## MnLi in No. 221
GGA-PBEsol results
remark: not the ground state
volume: 13.8 Å³/atom

## NaCuSe in No. 129, +1.2% uniaxial strain along [110]
RPBE results
volume: 20.7 Å³/atom
measured: unstrained NaCuSe (P4/nmm): volume = 19.11 Å³/atom (diffraction)